Calculations on ZrSn$_{3}$C$_{4}$ (P-43m) (ε_[001] = +1.5%, uniaxial) with r²SCAN yield an elastic strain energy of 1.432 meV per atom and a tension-positive uniaxial stress of 1.913 GPa.
With PBEsol, we obtain for MnIr$_{2}$NiAl$_{4}$ (Cmmm) a net magnetic moment μ of 0.13 Bohr magnetons per atom.
With PET-MAD-S 1.6 (machine-learned potential), we obtain for ordered Sn$_{0.4}$Si$_{0.6}$ (Cm) an E$_{f}$ of 0.14 eV atom⁻¹.
Calculations on Li$_{2}$As$_{3}$ (C2/m) with rev-vdW-DF2 yield a theoretical bandgap of 0.50 eV.
Calculations on MgS (P6$_{3}$mc) (ε$_{biax}$ = +2.4% in the (0001) plane) with LDA yield a volume per atom of 22.5 Å³/atom. As measured, unstrained MgS (Fm-3m) has a volume of 17.61 Å³/atom (diffraction).
With PBEsol, we obtain for a two-dimensional (2D) nanosheet of MoPtSe$_{2}$Te$_{2}$ (remark: doubtful) a work function Φ of 4.47 eV.
Calculations on Sc$_{2}$GaN$_{3}$ (P-3m1) (ε$_{biax}$ = -2.25% in the (0001) plane) with PBE yield a lattice strain perpendicular to the (0001) planes of 1.000 %.
With PBE+D3(BJ), we obtain for ordered W$_{0.5}$Mo$_{0.5}$Se$_{2}$ (P-3m1) (ε_[11-20] = -1.5%, uniaxial) a volume per atom of 19.6 Å³/atom.
With PET-MAD-S 1.6 (machine-learned potential), we obtain for La$_{5}$N$_{4}$P (C2/m) a lowest ω$_{opt}$(Γ) (< 0 if imaginary) of 21.77 cm-1.
With PBEsol, we obtain for ordered Si$_{1.5}$Ge$_{1.5}$N$_{4}$ (Pm) (ε$_{biax}$ = +0.75% in the (010) plane) an average in-plane stress (tensile positive) of 3.490 GPa.
Calculations on CdMnSeTe (Cm) (ε_[100] = +0.75%, uniaxial) with HSE06 yield a theoretical bandgap of 1.57 eV.
With rSCAN, we obtain for SrBaHfTiO6 (P4/mmm) (remark: doubtful) a directionally averaged hole effective mass (harmonic mean) of 1.438 m_e.
Calculations on AlBNAs (R3m) with PET-MAD-S 1.6 (machine-learned potential) yield a lowest ω$_{opt}$(Γ) (< 0 if imaginary) of 170.6 cm-1.
With PBE, we obtain for ZrTiVSi$_{3}$ (Amm2) an electronic DOS in a window of about ±0.2 eV centered on the Fermi energy of 0.471 states/eV per atom.
With PBE, we obtain for a two-dimensional (2D) nanosheet of WSSe an in-plane ⟨Y$_{2D}$⟩ of 126.9 N/m.
Calculations on alpha-PbO2-type SnO2 (Pbcn) with PBEsol yield a modulus of rigidity (Hill average) of 80.87 GPa, a Young's modulus (Voigt–Reuss–Hill average) of 211.4 GPa, a ν$_{H}$ of 0.307, a longitudinal sound velocity v$_{l}$ (polycrystalline) of 6.454 km/s and a polycrystalline shear wave velocity of 3.406 km/s. In the lab, SnO2 (P42/mnm) shows a Young's modulus of 236 GPa (298 K) and a Poisson's ratio of 0.291 (polycrystal, 293 K). In the lab, SnO2 (cassiterite (rutile structure), P42/mnm) shows a shear modulus of 101.8 GPa (298 K, isotropic average). In the lab, SnO2 (rutile, P42/mnm) shows a longitudinal speed of sound of 6.91 km/s (polycrystal) and a transverse speed of sound of 3.84 km/s.
With PBE, we obtain for TiNiAl$_{2}$ (Pmn2$_{1}$) (remark: doubtful: it includes the strain energy of another functional's geometry) an E$_{f}$ of -0.43 eV atom⁻¹.
With LAK, we obtain for cubic InN (remark: without LO-TO splitting) a top zone-centre optical mode of 450 cm-1. When InN (F-43m) is measured, the highest zone-centre phonon is 457 cm⁻¹ (film, Raman scattering).
With PBE, we obtain for La2NiO4 (Cmce) (remark: not the ground state) an E$_{f}$ of -2.62 eV atom⁻¹.
With GFN1-xTB (tight binding), we obtain for Al5P4As (I-4) a bulk modulus K of 70 GPa.
Calculations on Pb3SiS (P3m1) (at 2 GPa) with r²SCAN yield an electronic DOS in a window of about ±0.2 eV centered on the Fermi energy of 0.394 states/eV per atom.
With r²SCAN, we obtain for TiWN$_{2}$ (P-6m2) (P-6m2-ordered, unlike-pair fraction 25%) a volume per atom of 10.0 Å³/atom.
With PBE, we obtain for Sr$_{3}$YSi$_{8}$ (R32) an electronic DOS in a window of about ±0.4 eV centered on the Fermi energy of 0.360 states/eV per atom.
Calculations on Ga2ZnO4 (R3m) with PBE yield a volume per atom of 11.1 Å³/atom.
With PBE, we obtain for Ga2AlBAs4 (P3m1) (-3% uniaxial strain along [1-100]) an elastic strain energy of 6.687 meV per atom and a tension-positive uniaxial stress of -3.426 GPa.
With SevenNet-l3i5 (machine-learned potential), we obtain for Ru2NiAl (Fm-3m) a longitudinal sound velocity v$_{l}$ (polycrystalline) of 5.838 km/s, a polycrystalline shear wave velocity of 2.483 km/s and a Debye temperature from elastic wave velocities of 355.7 K.
With PBEsol, we obtain for GdCo$_{2}$Ge$_{2}$ (I4/mmm) an E$_{f}$ of -0.68 eV atom⁻¹.
With PBE, we obtain for NaCa2LaTi4O12 (P-42m) (+1.6% biaxial strain in the (100) plane, other dimensions held) an average nearest-neighbor distance of 2.088 Å, a distance from lanthanum to the closest atom in its first coordination shell of 2.507 Å and a maximum distance from La to its first-shell neighbors of 2.764 Å.
With HSE06@PBE, we obtain for a two-dimensional (2D) nanosheet of Sn$_{2}$GeMgO$_{4}$ (remark: doubtful) a conduction band minimum below the vacuum level of 1.96 eV.
Calculations on BaSi$_{2}$ (P4$_{3}$32) with PBE yield a longitudinal sound velocity v$_{l}$ (polycrystalline) of 4.855 km/s, a polycrystalline shear wave velocity of 2.859 km/s and a Debye temperature from elastic wave velocities of 319.8 K. Experimentally, BaSi2 (Pnma) has a longitudinal speed of sound of 4.1 km/s (measured sound velocity) and a Debye temperature of 260 K.
With PET-MAD-S 1.6 (machine-learned potential), we obtain for NaSbF$_{4}$ (R-3m) a lowest ω$_{opt}$(Γ) (< 0 if imaginary) of -135.1 cm-1.
Calculations on CdHfO$_{2}$Se (P4/mmm) with LAK yield an electronic DOS in a window of about ±0.2 eV centered on the Fermi energy of 0.157 states/eV per atom.